Computed values

At the r²SCAN level, SiY$_{2}$Zn in P4/mmm (with the lattice vectors of La$_{2}$ZnSi) (remark: doubtful) shows a density of states within about 0.2 eV of the Fermi energy of 0.527 states/eV per atom.

At the MACE-MPA-0 (machine-learned potential) level, GaNbO4 in P2/c shows a Hill shear modulus of 61.67 GPa, a Hill Young's modulus E$_{H}$ of 165.6 GPa, an isotropic Poisson ratio (VRH) of 0.343, an aggregate compressional wave velocity V$_{P}$ of 6.763 km s⁻¹, a S-wave velocity of the polycrystalline material of 3.306 km s⁻¹ and an elastic Debye temperature θ$_{D}$ of 495.4 K.

According to HSE06, O$_{12}$PbSnSr$_{8}$ in R$\bar{3}$ (ε_[11$\bar{2}$0] = +1%, uniaxial) has a strong-absorption edge at α = 10 × 10⁴ cm⁻¹ of 4.462 eV, a reflectance R at λ = 589 nm of 10.06 %, an index of refraction at 589 nm of 1.929, a k at 589 nm of 0.000, an index of refraction at 193 nm of 2.353 and a k at 193 nm of 0.450.

At the r²SCAN level, chalcopyrite CdGeP$_{2}$ in I$\bar{4}$2d (+4.5% (001) biaxial strain) shows a volume per atom of 23 Å3/atom. When unstrained CdGeP2 (I-42d) is measured, the volume is 22.15 Å³/atom (diffraction).

At the r²SCAN level, SiTiZr in I4/mmm shows a formation energy of -0.8 eV/atom.

According to CAM-B3LYP, Na$_{2}$NiO$_{3}$ in C2/m has a calculated minimum vertical band gap of 5.930 eV.

According to PBEsol, FeLa$_{2}$LiO$_{6}$ in R$\bar{3}$ (-1% (11$\bar{2}$0) biaxial strain) (remark: not the ground state) has a largest on-site spin moment of 2.219 Bohr magnetons, an E$_{strained}$ − E$_{unstrained}$ of 1.642 meV per atom and a mean in-plane stress σ$_{∥}$ (positive = tensile) of -2.502 GPa.

According to r²SCAN+D3(BJ), BrSbSe in P6$_{3}$mc has an elastic stiffness constant C$_{33}$ of 27.56 GPa, an elastic stiffness constant C$_{44}$ of 8.98 GPa and an isotropic Poisson ratio (VRH) of 0.271.

According to r²SCAN, IrPt$_{5}$ in C2/m (P = 16 GPa) has a lattice parameter a of 9.038 Å, a lattice constant b of 2.733 Å, a c lattice constant of 7.721 Å, a ρ of 22.47 g/cm³, an average nearest-neighbour interatomic distance of 2.702 Å and a shortest Pt–neighbor distance in the first coordination shell of 2.690 Å.

At the HSE06 level, Au$_{2}$GaPb$_{2}$ in Cmc2$_{1}$ (ε_[100] = -2.25%, uniaxial) shows a calculated band gap E$_{g}$ of 0.0 eV.

According to PBEsol, FeSi2 in Fm-3m has a density of states within about 0.2 eV of the Fermi energy of 0.860 states/eV per atom, an average v$_{F}$ of 4.135 10⁵ m/s, a Hill shear modulus of 34.41 GPa, a Hill Young's modulus E$_{H}$ of 97.32 GPa, an energy per atom referenced to the Cmce structure of 189.7 meV per atom and an isotropic Poisson ratio (VRH) of 0.414. Experimentally, FeSi2 (Cmce) has a Young's modulus of 205 GPa.

According to LDA, O$_{4}$TiZr in P2/c (-3% (010) biaxial strain) has a calculated band gap E$_{g}$ of 3.0 eV. Measurements on unstrained O4TiZr (alloy, Pbcn) find a band gap of 3.65 eV (diffuse reflectance at room temperature).

At the OFR2 level, Co$_{2}$P$_{2}$Y in P4/nmm shows a calculated band gap E$_{g}$ of 0.0 eV.

At the MACE-MPA-0 (machine-learned potential) level, AuGaHg$_{2}$Te$_{4}$ in I$\bar{4}$ shows a Hill shear modulus of 13.05 GPa, a Hill Young's modulus E$_{H}$ of 35.10 GPa, an elastic stiffness constant C$_{11}$ of 48.02 GPa, an elastic stiffness constant C$_{12}$ of 32.74 GPa, an elastic stiffness constant C$_{13}$ of 32.65 GPa and an elastic stiffness constant C$_{33}$ of 47.10 GPa.

According to MS1, Pd2NiIn in P4/mmm (on the lattice of Pd2AuIn) has a density of states within about 0.2 eV of the Fermi energy of 0.737 states/eV per atom, an average v$_{F}$ of 2.738 10⁵ m/s, a spin polarisation near the Fermi level of -69.37 % and a largest on-site spin moment of 0.881 Bohr magnetons.

According to TM, Au$_{5}$Os$_{4}$ in I4/mmm has a density of states within about 0.2 eV of the Fermi energy of 0.824 states/eV per atom.

At the PBEsol level, N-Nb2O5 in C2/m (+1% biaxial strain in the (001) plane) shows a volume per atom of 14 Å3/atom. As measured, unstrained Nb2O5 (C2/c) has a volume of 11.91 Å³/atom (diffraction).

According to LDA, C$_{4}$Cl$_{4}$S$_{3}$ in P$\bar{1}$ (P = 3 GPa) has a volume per atom of 16 Å3/atom. Experimentally, C4Cl4S3 (P-1) at ambient pressure has a volume of 21.18 Å³/atom (180 K, diffraction).

According to r²SCAN, Al6N2P3As in P3m1 has a formation energy of -0.7 eV/atom.

At the SCAN level, MoN$_{6}$W$_{5}$ in P3m1 (remark: doubtful: it includes the strain energy of another functional's geometry) shows a formation energy of -0.1 eV/atom.

According to r²SCAN+D3(BJ), SSe$_{3}$Zr$_{2}$ in P$\bar{1}$ has a hole effective mass (harmonic mean over directions) of 0.312 mₑ.

At the PET-OMat-S (machine-learned potential) level, FeMn$_{3}$Pd$_{4}$ in P4/mmm (remark: not the ground state) shows a lowest optical-branch frequency at the BZ center (negative for an imaginary mode) of 64.51 1/cm.

According to PET-OMAD-S (machine-learned potential), CdGa$_{4}$P$_{4}$S in R3m (+0.75% (10$\bar{1}$0) biaxial strain) has an E$_{strained}$ − E$_{unstrained}$ of 1.107 meV per atom and a mean in-plane stress σ$_{∥}$ (positive = tensile) of 1.106 GPa.

According to BEEF-vdW, MnMo in P4/nmm (remark: not the ground state) has a volume per atom of 14 Å3/atom.